First-principles data

When Hg$_{8}$SeTe$_{7}$ (Fmm2) is calculated with r²SCAN (remark: doubtful), the unit-cell parameter b is 18.47 Å and the c lattice constant is 13.06 Å.
We ran r2SCAN+D3(BJ) on C$_{3}$H$_{6}$N$_{8}$ (P-1) (at 2 GPa) (remark: doubtful: two programs disagree under rVV10) and found that its unit-cell parameter b is 6.835 Å and its c lattice constant is 7.775 Å.
When silver copper oxide (AgCu$_{2}$O$_{4}$) (Imma) is calculated with r²SCAN, the unit-cell parameter b is 10.12 Å, the c lattice constant is 5.856 Å, the volumetric mass density is 5.601 g cm⁻³, the average distance from each atom to its closest neighbor is 1.881 Å, the smallest first-neighbour distance of copper is 1.855 Å and the longest Cu–neighbour distance in the first coordination sphere is 1.858 Å.
We ran r2SCAN+D3(BJ) on C$_{9}$H$_{6}$FeO$_{8}$ (P-1) (at 1.5 GPa) (remark: doubtful) and found that its unit-cell parameter b is 8.623 Å and its relative change in volume ΔV/V$_{0}$ is -9.761 %.
When tin oxide (SnO) (Pmn2$_{1}$) (-0.5% biaxial strain in the (100) plane) is calculated with r2SCAN+D3(BJ) (remark: doubtful), the unit-cell parameter b is 5.713 Å and the c lattice constant is 4.025 Å.
We ran rVV10 on C3H6S (P21/c) (at 3 GPa) (remark: doubtful) and found that its unit-cell parameter b is 3.796 Å.
We ran GGA-PBEsol on potassium mercury chloride (K$_{2}$HgCl$_{4}$) (C2/m) and found that its unit-cell parameter b is 4.159 Å, its c lattice constant is 7.950 Å, its volumetric mass density is 3.498 g cm⁻³, its average distance from each atom to its closest neighbor is 2.746 Å and its β (conventional cell) is 120.3 °.
We ran r2SCAN+D3(BJ) on C$_{10}$H$_{2}$F$_{4}$O$_{2}$S (P-1) (at 4 GPa) (remark: doubtful: two programs disagree under rVV10) and found that its unit-cell parameter b is 7.643 Å and its c lattice constant is 10.11 Å. As measured, C10H2F4O2S (P-1) has b = 7.638 Å (single crystal, 120 K, single-crystal X-ray diffraction, on the paper's own axes).
When C2H6Cd (P21/c) is calculated with r2SCAN+D3(BJ), the unit-cell parameter b is 7.469 Å, the c lattice constant is 7.760 Å, the volumetric mass density is 2.632 g cm⁻³, the average distance from each atom to its closest neighbor is 1.207 Å, the β (conventional cell) is 117.8 ° and the smallest first-neighbour distance of hydrogen is 1.090 Å.
We ran r2SCAN+D3(BJ) on Ga3B3N4As2 (Amm2) and found that its unit-cell parameter b is 3.070 Å, its c lattice constant is 16.88 Å, its volumetric mass density is 4.422 g cm⁻³ and its average distance from each atom to its closest neighbor is 1.645 Å.
We ran GGA-PBEsol on Ca2Zn4AlSn3 (C222) and found that its unit-cell parameter b is 11.44 Å, its volumetric mass density is 5.573 g cm⁻³ and its average distance from each atom to its closest neighbor is 2.688 Å.
We ran r2SCAN+D3(BJ) on C$_{6}$H$_{4}$N$_{2}$Se (P2$_{1}$/c) (remark: doubtful: two programs disagree under rVV10) and found that its unit-cell parameter b is 7.736 Å.
When palladium tantalum fluoride (PdTaF$_{6}$) (C2/m) is calculated with r2SCAN+rVV10, the unit-cell parameter b is 5.976 Å, the c lattice constant is 5.309 Å, the volumetric mass density is 5.837 g cm⁻³, the average distance from each atom to its closest neighbor is 1.951 Å and the β (conventional cell) is 109.7 °.
We ran rVV10 on C6H9N3Se2 (P21) (remark: doubtful) and found that its unit-cell parameter b is 7.714 Å.
We ran GGA-PBEsol on calcium gold fluoride (CaAuF$_{5}$) (P-1) (remark: doubtful) and found that its unit-cell parameter b is 5.230 Å.
When zinc vanadium oxide (ZnV$_{2}$O$_{6}$) (C2) (-3% uniaxial strain along [100]) is calculated with GGA-PBEsol, the unit-cell parameter b is 3.533 Å, the volumetric mass density is 3.957 g cm⁻³, the average distance from each atom to its closest neighbor is 1.735 Å and the avg. transverse strain ε$_{T}$ is -1.685 %. In experiments on unstrained ZnV2O6 (C2), the density is 4350 kg/m³.
We ran HSE06+D3 on C$_{4}$Cl$_{6}$ (C2/m) (remark: doubtful: two programs disagree under rVV10) and found that its unit-cell parameter b is 11.17 Å.
We ran r²SCAN on ZrMn$_{2}$CSi (Cmcm) (no spin) (remark: doubtful) and found that its unit-cell parameter b is 10.24 Å.
When FeB (Cmcm) (+1.5% uniaxial strain along [010]) is calculated with GGA-PBEsol, the unit-cell parameter b is 7.507 Å, the c lattice constant is 2.935 Å, the volumetric mass density is 7.098 g cm⁻³, the average distance from each atom to its closest neighbor is 1.960 Å, the smallest first-neighbour distance of boron is 1.815 Å and the longest B–neighbour distance in the first coordination sphere is 1.815 Å. In experiments on FeB (Cmcm), a = 2.951, b = 7.564, c = 2.953 Å (powder, X-ray diffraction, on the paper's own axes). In experiments on unstrained FeB (orthorhombic, Pnma), the density is 6.73 g/cm³.
When CdRuGa intermetallic (Cmcm) is calculated with r²SCAN (remark: doubtful), the unit-cell parameter b is 10.35 Å and the mean distance d$_{avg}$ of the 14 nearest atoms from the Cd site is 3.033 Å.
When C$_{8}$H$_{10}$ (Pbca) is calculated with HSE06+D3, the unit-cell parameter b is 16.57 Å, the volumetric mass density is 1.046 g cm⁻³, the average distance from each atom to its closest neighbor is 1.100 Å, the smallest first-neighbour distance of carbon is 1.066 Å and the longest C–neighbour distance in the first coordination sphere is 1.202 Å. Experimentally, it has a = 5.953, b = 16.743, c = 7.059 Å (150 K, diffraction, on the paper's own axes).
We ran r²SCAN on scandium gold oxide (ScAu$_{3}$O$_{6}$) (P-1) and found that its unit-cell parameter b is 5.738 Å, its c lattice constant is 5.855 Å and its volumetric mass density is 8.969 g cm⁻³.
When AgC$_{5}$N$_{6}$H$_{3}$ (P2$_{1}$/c) (-1.2% uniaxial strain along [001]) is calculated with r²SCAN, the unit-cell parameter b is 12.66 Å, the c lattice constant is 14.33 Å, the volumetric mass density is 2.623 g cm⁻³, the average distance from each atom to its closest neighbor is 1.294 Å, the smallest first-neighbour distance of hydrogen is 1.082 Å and the longest H–neighbour distance in the first coordination sphere is 1.085 Å. In experiments on AgC5N6H3 (P21/c), a = 3.546, b = 12.373, c = 14.679 Å (single crystal, single-crystal X-ray diffraction, on the paper's own axes).
When Bi$_{2}$CuS$_{3}$F (P2$_{1}$/m) (+1% uniaxial strain along [010]) is calculated with GGA-PBEsol, the unit-cell parameter b is 3.930 Å.
When C$_{7}$H$_{10}$O$_{5}$ (P2$_{1}$) (at 2 GPa) is calculated with r2SCAN+D3(BJ) (remark: doubtful: two programs disagree under rVV10), the unit-cell parameter b is 7.458 Å and the relative change in volume ΔV/V$_{0}$ is -10.17 %.
When indium tungsten nitride (InWN$_{3}$) (Pmc2$_{1}$) (+1% biaxial strain in the (001) plane) is calculated with GGA-PBEsol, the unit-cell parameter b is 6.137 Å, the c lattice constant is 5.620 Å, the volumetric mass density is 9.098 g cm⁻³, the average distance from each atom to its closest neighbor is 1.942 Å, the smallest first-neighbour distance of nitrogen is 1.831 Å and the longest N–neighbour distance in the first coordination sphere is 1.962 Å.
When C$_{16}$H$_{12}$N$_{8}$Te$_{2}$ (P-1) is calculated with r2SCAN+D3(BJ) (remark: doubtful: two programs disagree under rVV10), the unit-cell parameter b is 7.697 Å.
When C$_{18}$H$_{12}$N$_{2}$S$_{2}$ (P-1) is calculated with r2SCAN+D3(BJ), the unit-cell parameter b is 7.539 Å, the c lattice constant is 12.71 Å, the volumetric mass density is 1.507 g cm⁻³, the average distance from each atom to its closest neighbor is 1.182 Å, the smallest first-neighbour distance of sulfur is 1.665 Å and the longest S–neighbour distance in the first coordination sphere is 1.665 Å.
We ran r2SCAN+rVV10 on tungsten titanium molybdenum telluride (W$_{2}$TiMoTe$_{8}$) (Pmm2) (remark: doubtful: two programs disagree under rev-vdW-DF2) and found that its unit-cell parameter b is 14.06 Å.
When C$_{28}$H$_{22}$O$_{2}$S$_{4}$ (P2$_{1}$/c) is calculated with r2SCAN+D3(BJ) (remark: doubtful: two programs disagree under rVV10), the unit-cell parameter b is 5.444 Å. Measurements on it find a = 10.771, b = 5.514, c = 20.877 Å (single crystal, 293 K, single-crystal X-ray diffraction, on the paper's own axes).
When BaGe2O3 (C2/c) (at 2 GPa) is calculated with r²SCAN (remark: doubtful: two programs disagree under PBEsol), the unit-cell parameter b is 10.49 Å.
We ran r²SCAN on AgCu4CoSn2 (Pmm2) (remark: doubtful: the cells may be in different spin or electronic states, so their differences needn't come from the stated change) and found that its unit-cell parameter b is 5.679 Å, its volumetric mass density is 9.220 g cm⁻³, its average distance from each atom to its closest neighbor is 2.630 Å, its smallest first-neighbour distance of tin is 2.672 Å and its longest Sn–neighbour distance in the first coordination sphere is 3.057 Å.